{"formula": "orthorhombic CoAsO4", "sg": "Pnc2", "xc": "rev-vdW-DF2", "computed energy gap [eV]": 0.29}
{"formula": "NiAs-type ScTe", "case": "-1.6% uniaxial strain along [11-20]", "xc": "DFT-PBEsol", "computed energy gap [eV]": 0.00}
{"formula": "monoclinic BaTa2Se2S4", "sg": "Cm", "case": "at 1 GPa", "xc": "GW (G₀W₀@PBEsol)", "computed energy gap [eV]": 1.89}
{"formula": "NiGe", "sg": "P213", "xc": "TPSS", "computed energy gap [eV]": 0.00}
{"formula": "trirutile MgTa2O6", "case": "+3% uniaxial strain along [110], other dimensions held", "xc": "DD-RSH-CAM", "computed energy gap [eV]": 5.35, "experiment": "MgTa2O6 (P42/mnm): optical gap 4.28 eV (at an unstated temperature, from the absorption edge in transmission, on a single crystal)"}
{"formula": "alpha-quartz GeO2", "sg": "P3_121", "case": "-0.75% uniaxial strain along [1-100]", "xc": "GLLB-SC", "computed energy gap [eV]": 6.54, "experiment": "unstrained GeO2 (hexagonal, quartz type, P3121): band gap 6.6 eV"}
{"formula": "monoclinic CuAg2N", "sg": "C2/m", "case": "on the lattice of CuAg2O", "xc": "LDA+U", "computed energy gap [eV]": 0.00}
{"formula": "CoPtGeSi", "sg": "Pmc21", "case": "+5.4% shear strain between [001] and [100]", "xc": "DFT (LDA)", "computed energy gap [eV]": 0.00}
{"formula": "orthorhombic SbSe", "sg": "Imm2", "xc": "HSE06+D3(BJ)", "computed energy gap [eV]": 0.00}
{"formula": "hexagonal Sc3As2S", "sg": "P6_3/mmc", "xc": "DFT-PBEsol", "computed energy gap [eV]": 0.00}
{"formula": "orthorhombic CdHg3STe3", "sg": "Amm2", "case": "+1% biaxial strain in the (001) plane", "xc": "PBE0", "computed energy gap [eV]": 0.64}
{"formula": "trigonal CoPt2Ni9", "sg": "P-3m1", "case": "-1% biaxial strain in the (0001) plane", "xc": "DFT-HSE06", "computed energy gap [eV]": 0.00}
{"formula": "trigonal PdAuAg2", "sg": "P-3m1", "xc": "DFT-r2SCAN", "computed energy gap [eV]": 0.00}
{"formula": "orthorhombic CdInBr3", "sg": "Pnma", "case": "on the lattice of MgInBr3", "xc": "HSE06@PBE", "computed energy gap [eV]": 2.38}
{"formula": "monoclinic XeC2O4F2", "sg": "C2/m", "xc": "HSE06+D3(BJ)", "computed energy gap [eV]": 4.85}
{"formula": "K2CP2", "sg": "C2/m", "xc": "DFT-HSE06", "computed energy gap [eV]": 2.27}
{"formula": "trigonal Li3ErBi2", "sg": "P-3m1", "xc": "PBEsol+SOC", "computed energy gap [eV]": 0.00}
{"formula": "tetragonal CdPb4S5", "sg": "I4/mmm", "case": "+2% uniaxial strain along [100], other dimensions held", "xc": "GW (G₀W₀@HSE06)", "computed energy gap [eV]": 1.36}
{"formula": "C4H6N4O3Se2", "sg": "P-1", "xc": "r²SCAN+D3(BJ)", "computed energy gap [eV]": 3.40}
{"formula": "monoclinic C10H10Cl4N2Pt", "sg": "C2/m", "case": "at 6 GPa", "xc": "optPBE-vdW", "computed energy gap [eV]": 0.89}
{"formula": "4H-SiC", "sg": "P63mc", "case": "+1.5% shear strain between [1-100] and [11-20]", "xc": "DFT-PBEsol", "computed energy gap [eV]": 1.99, "experiment": "unstrained SiC (4H, P63mc): band gap 3.23 eV (indirect)"}
{"formula": "trigonal CoAu2In2", "sg": "P-3m1", "xc": "LDA (VWN)", "computed energy gap [eV]": 0.00}
{"formula": "triclinic C18H16N2O4", "sg": "P-1", "case": "-3% biaxial strain in the (100) plane", "xc": "r²SCAN+D3(BJ)", "computed energy gap [eV]": 2.75}
{"formula": "monoclinic Ge4SeTe3", "sg": "Pm", "case": "-1.6% uniaxial strain along [100]", "xc": "evGW0@r²SCAN", "computed energy gap [eV]": 0.31}